According to SevenNet-l3i5 (machine-learned potential), the NaCl-type barium oxide (110) surface (6.0 Å slab) has a specific surface energy of 0.91 J m-2.
According to HSE06@PBE, the (010) surface of SnGe2SeTe2 [Cm] (8.5 Å film) has an ionization energy of 4.95 eV.
At the DFT (PBE) level, N_C (site 1 of 2) in hexagonal tantalum carbide [P63mc, hexagonal] (1 out of 16) (remark: doubtful) shows a substitutional energy of -1.47 eV.
In the lab, Si3N4 (phase not stated) shows a mean surface energy of 1.8 J/m² (powder, clean, not oxidised). At the PBE+D3(BJ) level, the (0001) surface of beta-Si3N4 [P63/m] (7.3 Å film) (remark: doubtful: it includes the strain energy of another functional's geometry) shows a specific surface energy of 3.07 J m-2.
At the DFT (PBEsol) level, a freestanding sheet of monoclinic GeSSe [P2/m, monoclinic] (2 layers thick) shows a work function Φ of 5.72 eV.
In the lab, bulk CdZnSe2 (alloy, F-43m) shows a band gap of 2.1 eV (experimental value quoted from Adachi's 2009 compilation). At the hybrid DFT (HSE06) level, the (010) surface of CdZnSe2 [Cm] (6.2 Å film) shows a theoretical band gap E_g of 2.92 eV.
According to PW91, V_N⁰ (next to 4 W) in trigonal TaWN2 [P3m1, trigonal] (32-atom supercell at +0.8% equibiaxial strain parallel to (0001), pure elements as reservoirs) (remark: doubtful: it includes the strain energy of another functional's geometry) has an E_form of 0.97 eV.
According to DFT (PBE), a freestanding sheet of In3Al2GaSe6 (remark: doubtful) has a CBM depth below vacuum of 4.50 eV.